First-principles data

IrPtGe$_2$ (100) in Pmn2$_1$, 3.7 Å film by rev-vdW-DF2 => electron work function 4.88 eV
Ni$_2$In$_3$ (0001) in P-3m1, 15.8 Å film by LDA => electron work function 4.49 eV
epsilon-FeSi-type NiSi (001), 8.9 Å film by LDA => electron work function 4.96 eV [experiment: NiSi (Pnma): work function 4.84 eV (approximate value)]
tetragonal WSi$_2$ (101), 12.0 Å film by AM05 => electron work function 4.92 eV [experiment: WSi2 (I4/mmm): work function 4.7 eV (approximate mid-value of reported values)]
delafossite AgRhO$_2$ (11-20), 7.8 Å film by PBE => electron work function 4.47 eV
hexagonal close-packed Y (0001), 16.7 Å film by PBEsol => electron work function 3.32 eV [experiment: Y (P63/mmc): work function 3.1 eV (photoelectric measurement)]
BaFe$_2$S$_4$ (100) in I4/m, 3.6 Å film by LDA (remark: doubtful) => electron work function 4.51 eV
NbWS2Se2 in Cm, sheet, 3 layers by r²SCAN+D3(BJ) (remark: doubtful) => electron work function 5.58 eV
W3Ge2Si4 in Fmm2, (100) surface, 9.2 Å film by optB86b-vdW => electron work function 4.57 eV
β-PdCu (110), 10.7 Å film by r2SCAN => electron work function 5.06 eV
Ta2AsP in Imm2, (010) surface, 6.8 Å film by PBE+SOC => electron work function 4.75 eV
CoNiGeSi (001) in P2$_1$/m, 11.7 Å film by r2SCAN => electron work function 4.32 eV
hexagonal close-packed La (0001), 15.2 Å film by r²SCAN+D3(BJ) => electron work function 3.19 eV [experiment: La (α, hexagonal, P63/mmc): work function 3.5 eV]
BiSb3Te6, I substituting for Te (site 2 of 6) in a sheet, 1 in 12 by r2SCAN (remark: doubtful) => electron work function 4.34 eV
CoFe2 in Cmmm, (010) surface, 5.9 Å film by LDA => electron work function 5.24 eV
CoNiCu, (100) film, about 12 Å thick ({0001} on the underlying hexagonal axes) by PBEsol => electron work function 5.31 eV
HfTiSi$_2$, (100)-cut slab, about 7 Å thick (on the ordered crystal's own axes), with V for the outermost Ti by PBEsol => electron work function 4.07 eV
HfZr$_2$N$_3$ (001) in Immm, 4.8 Å film by PBEsol => electron work function 3.22 eV
VSe$_2$, $\mathrm{Nb_{V}}$ in a sheet, under +1.5% of biaxial strain in its plane, 8.33% Nb by PBEsol (remark: not the ground state) => electron work function 5.03 eV
NiGe, (001)-cut slab, about 12 Å thick, with Si for the outermost Ge by PBEsol => electron work function 4.39 eV
γ-CuTi-type TiAg (100), 4.3 Å film by RPBE => electron work function 3.25 eV
ZrTiNbN$_3$ (010) in Imm2, 4.4 Å film by WC => electron work function 2.45 eV
delta-Al3Ni2 in P-3m1, (0001) surface, 14.7 Å film by PBE => electron work function 4.33 eV
ScSbSeTe2 in R3m, sheet, 3 layers by rVV10 (remark: doubtful) => electron work function 4.28 eV
InSb, (100)-cut slab, about 12 Å thick, with As for the outermost Sb by r2SCAN => electron work function 4.75 eV
Ti$_3$MoN$_2$ (100) in Imm2, 8.3 Å film by PBE => electron work function 3.56 eV
ThPdSn (110) in F-43m, 7.1 Å film by PBEsol => electron work function 3.57 eV
NbP (110) in I4$_1$md, 3.5 Å film by PBE => electron work function 4.38 eV
TiSi (010) in Cmmm, 6.2 Å film by PBEsol => electron work function 3.66 eV
Co, (110)-cut slab, about 9 Å thick, with Fe for the outermost Co by PBEsol => electron work function 4.10 eV
omega-Zr in P6/mmm, (0001) surface, 8.4 Å film by r2SCAN => electron work function 3.37 eV [experiment: Zr (P63/mmc): work function 4 eV (polycrystal, preferred literature value)]
TaTiC$_2$ (110) in P4/mmm, 6.6 Å film by PBE => electron work function 3.62 eV